Computed values

SnSiGe2 (P3m1), +2.4% uniaxial strain along [1-100]
functional: PET-MAD-S 1.6 (machine-learned potential)
atomic volume: 25.4 Å^3/atom

rhombohedral Pb2CGe (R3m)
functional: SevenNet-l3i5 (machine-learned potential)
atomic volume: 22.7 Å^3/atom

TiWN (Cm), -1.5% biaxial strain in the (001) plane
functional: DFT-r2SCAN
atomic volume: 11.9 Å^3/atom

T′-lanthanum cuprate
functional: MACE-MPA-0 (machine-learned potential)
atomic volume: 14.7 Å^3/atom
lab value: La2CuO4 (Cmce): volume = 13.63 Å³/atom (diffraction)

orthorhombic Zn2Ca (Imma)
functional: DFT-PBEsol
atomic volume: 20.1 Å^3/atom

hexagonal TiSSe (P-6m2)
functional: PBE+D3(BJ)
atomic volume: 19.6 Å^3/atom

NbTaRuCo5 (Pmm2)
functional: MACE-MPA-0 (machine-learned potential)
atomic volume: 12.7 Å^3/atom

rhombohedral Al2BiLaO6 (R32), +1% biaxial strain in the (0001) plane
functional: r2SCAN+D3(BJ)-ATM
atomic volume: 10.9 Å^3/atom

EuTe (Fm-3m), -2% uniaxial strain along [111]
functional: DFT-PBEsol
atomic volume: 32.1 Å^3/atom
lab value: unstrained EuTe (Fm-3m): volume = 35.68 Å³/atom (diffraction)

hexagonal AgIr (P-6m2)
functional: DFT-PBE
atomic volume: 15.9 Å^3/atom

trigonal SnWS4 (P3m1)
functional: DFT (LDA)
atomic volume: 19.1 Å^3/atom

tetragonal Hg2SSe (P-4m2)
functional: DFT-PBEsol
atomic volume: 27.3 Å^3/atom

orthorhombic CdEu2Se3 (Pnma)
functional: PBE+U
atomic volume: 28.8 Å^3/atom

rhombohedral Na2HCl (R-3m), +1% biaxial strain in the (10-10) plane
functional: PBEsol+D3(BJ)
atomic volume: 17.5 Å^3/atom

monoclinic Al2NiCo (P2/m), +0.75% biaxial strain in the (010) plane
functional: DFT-PBEsol
atomic volume: 12.2 Å^3/atom

hexagonal GeSiC2 (P6_3mc)
functional: DFT-PBE
atomic volume: 11.3 Å^3/atom

NaCl-type sodium bromide
functional: PET-OMAD-S (machine-learned potential)
atomic volume: 26.1 Å^3/atom
lab value: volume = 26.65 Å³/atom (305 K, diffraction)

rhombohedral AlZnPS (R3m)
functional: PET-OMAD-S (machine-learned potential)
atomic volume: 19.8 Å^3/atom

tetragonal Ru2ScKO6 (P4/mmm)
functional: MACE-MPA-0 (machine-learned potential)
atomic volume: 12.1 Å^3/atom

tetragonal PrBC (I4mm)
functional: PET-OMat-S (machine-learned potential)
atomic volume: 17.8 Å^3/atom

monoclinic Ge3Sc2Se3Te3 (C2/m), at 1.5 GPa
functional: MACE-MPA-0 (machine-learned potential)
atomic volume: 25.4 Å^3/atom

orthorhombic NiPtFe2 (Pmm2)
functional: CHGNet 0.3.0 (machine-learned potential)
atomic volume: 12.5 Å^3/atom

Ru2IrNiSi8 (P2/m), +1% biaxial strain in the (001) plane
functional: DFT-PBEsol
atomic volume: 14.6 Å^3/atom

CrSi2 (P6422), -1.2% uniaxial strain along [0001]
functional: DFT-PBEsol
atomic volume: 11.5 Å^3/atom
lab value: unstrained CrSi2 (P6422): volume = 12.02 Å³/atom (diffraction)

Mg2LaCo9 (R-3m)
functional: DFT-PBEsol
atomic volume: 13.2 Å^3/atom

cubic InSc3N4 (Pm-3m), at 10 GPa
functional: MACE-MPA-0 (machine-learned potential)
atomic volume: 11.3 Å^3/atom

rhombohedral Ga5P2As2Sb (R3m), -3% biaxial strain in the (0001) plane
functional: GFN1-xTB (tight binding)
atomic volume: 23.3 Å^3/atom

Ba4As3 (I-43d), -3% uniaxial strain along [001]
functional: PET-OMat-S (machine-learned potential)
atomic volume: 35.8 Å^3/atom

TiBiFe2O6 (R3)
functional: DFT-PBE
atomic volume: 11.9 Å^3/atom

orthorhombic strontium stannate (Imma)
functional: PET-OMat-S (machine-learned potential)
atomic volume: 13.8 Å^3/atom
lab value: SrSnO3 (Pnma): volume = 13.07 Å³/atom (diffraction)

orthorhombic NbTaP2 (Imm2), +0.8% biaxial strain in the (001) plane
functional: DFT-PBE
atomic volume: 16.1 Å^3/atom

half-Heusler TaFeSb (F-43m), -1.5% uniaxial strain along [110]
functional: CHGNet 0.3.0 (machine-learned potential)
atomic volume: 17.9 Å^3/atom